DFT results

crystal; symmetry; theory; magnetic moment per atom [μB per atom]; expt.
MnCo2Al; Fm-3m, no. 225; AM05; 1.00; saturation moment per atom = 1.018 μB